r2SCAN meta-GGA run on orthorhombic Sc2AlN3 in #71, +0.5% (001) biaxial strain finished: V/N = 10.5 Å³/atom
DFT (PBEsol) run on K3TaNb2O9 in Cm, -1% biaxial strain in the (100) plane finished: V/N = 12.6 Å³/atom
PBE+U run on cubic Na10EuSn12 in #217 finished: V/N = 31.6 Å³/atom; vs measured: volume = 30.70 Å³/atom (diffraction)
DFT (PBE) run on Ba2Ti2N3F3 in Cm finished: V/N = 15.1 Å³/atom
RPBE run on orthorhombic Ba2Sn in #62 finished: V/N = 46.2 Å³/atom
PET-OMat-S (machine-learned potential) run on monoclinic Hf3Nb3C2N4 in #12, C2/m ordered phase, 33% dissimilar pairs finished: V/N = 11.6 Å³/atom
DFT (PBEsol) run on TiNbGeSi3 in C2, -1% uniaxial strain along [100] finished: V/N = 14.4 Å³/atom
DFT (PBEsol) run on Ga3AlAs4 in R3m, +4.5% uniaxial strain along [1-100] finished: V/N = 23.3 Å³/atom